With GGA-PBE, we obtain for the (110) face of ordered Sn0.25Si0.25Ge0.5 in I-42d, No. 122 (H-terminated 8.4 Å slab) a surface energy relative to the bulk and H2 molecules of 0.338 J/m².

Calculations on In2BAs3 in P3m1 with GGA-PBEsol (remark: doubtful: it includes the strain energy of another functional's geometry) yield an energy of formation of 0.2 eV/atom.

With GGA-PBE, we obtain for Br substituting for Te in cinnabar-type cadmium telluride (1 of 12 replaced) (remark: doubtful) a substitution energy of 0.0 eV.

Calculations on In substituting for Mg in alpha-MgH2 in P42/mnm (1 in 16) with HSE06 (remark: doubtful: the moment doesn't fit the electron count, so bands are partly filled on this k-mesh) yield a calculated widest gap near the Fermi level of 3.306 eV, a calculated gap between filled and empty levels of 0.000 eV, a net spin moment of the cell of 0.503 μB and a largest spin moment on one atom of 0.166 μB.

With PBE+D3(BJ), we obtain for Bi4 In1 Sb1 Te9 in Cm, No. 8 a lattice constant a of 20.22 Å, a lattice constant b of 4.351 Å, a lattice constant c of 14.11 Å, a density of 7.514 g/cm³, a mean distance to the nearest neighbour of 3.044 Å and a β of the conventional cell of 127.7 °.

Calculations on Ti2SiGeO8 in Immm with SevenNet-l3i5 (machine-learned potential) yield a bulk modulus of 221 GPa.

With GGA-PBEsol, we obtain for a sheet of MnPS3 (remark: not the ground state) a net moment of 0.9 μB/atom.

Calculations on the (11-20) face of H1 Se1 Y1 in P-6m2, No. 187 (3.8 Å slab) with GGA-PBE yield a calculated band gap of 1.0 eV.

Calculations on the neutral N vacancy in YN (yttrium mononitride) in P6_3/mmc, No. 194 (48-atom simulation cell, N-rich chemical potentials) with MACE-MPA-0+D3(BJ) (machine-learned potential) yield a defect formation energy of 3.5 eV.

Calculations on the (110) face of Br1 Cl1 Cs1 Tl1 in P4mm, No. 99 (3.4 Å slab) with GGA-PBE yield an ionization energy of 5.2 eV.

Calculations on the (010) face of Al3 As1 P1 Sb1 in Cm, No. 8 (4.1 Å slab) with r²SCAN yield an electron affinity of 3.7 eV.

Calculations on Al2 Mg1 N4 Ti1 in P-6m2, No. 187 with GGA-PBE yield a volume of 11 Å³/atom.

Calculations on Bi substituting for Cd in Cd1 Ni1 O6 Ti2 in R3, No. 146 (1 of 4 replaced) with GGA-PBE yield a lattice constant a of 5.213 Å, a lattice constant c of 14.51 Å, a mean distance from the doped site to its 6 nearest neighbours of 2.352 Å and a change in volume per atom of 1.935 %.

Calculations on the neutral Pd vacancy (next to 6 In and 3 Lu) in In1 Lu1 Pd1 in P31m, No. 157 (supercell of 27 atoms) with r2SCAN+SOC yield a density of states within about 0.4 eV of the Fermi level of 0.530 states/eV per atom.

Calculations on Al5 Ga1 N6 in P3m1, No. 156 with GGA-PBE yield a calculated widest gap near the Fermi level of 3.327 eV and a calculated gap between filled and empty levels of 3.327 eV.

With revPBE, we obtain for the (0001) surface of hcp Li in P63/mmc (10.0 Å film) a work function of 3.4 eV. In the lab, Li (Im-3m) shows a work function of 2.9 eV.

Calculations on Ge1 O4 Ti1 in Cmmm, No. 65 with HSE06 yield a calculated smallest direct gap of 2.860 eV.

With GGA-PBE, we obtain for the (110) face of ordered Sc0.8Al0.2N in I4/mmm, No. 139 (6.7 Å slab) a mean distance to the nearest neighbour of 2.125 Å, a distance between the film's outermost nuclei of 4.447 Å and a shortest distance between two atoms of 1.951 Å.

Calculations on ordered Cd0.8Zn0.2Te in R3m, No. 160 with HSE06 yield a calculated smallest direct gap of 1.464 eV. In the lab, Cd0.8Zn0.2Te (alloy, F-43m) shows an optical gap of 1.57 eV (300 K, transmission cut-on energy, optical transmission).

With vdW-DF2, we obtain for the (100) face of cuprostibite (dicopper antimonide) (7.9 Å slab) a density of states within about 0.2 eV of the Fermi level of 0.365 states/eV per atom.

With GGA-PBE, we obtain for the (110) face of zinc blende gallium(III) arsenide (14.2 Å slab) a mean distance to the nearest neighbour of 2.485 Å, a distance between the film's outermost nuclei of 12.72 Å and a shortest distance between two atoms of 2.465 Å.

Calculations on the (010) surface of ZrVSe4 in Pc (19.0 Å film) with r²SCAN (remark: doubtful: it includes the strain energy of another functional's geometry) yield a surface energy of 0.8 J/m2.

With PBE0@PBE, we obtain for ordered Ta1.5Nb0.5O5 in Cm, No. 8 a calculated band gap of 4.5 eV.

With GGA-PBEsol, we obtain for the (010) face of C1 Cs1 N1 in Amm2, No. 38 (11.5 Å slab) a calculated band gap of 4.3 eV.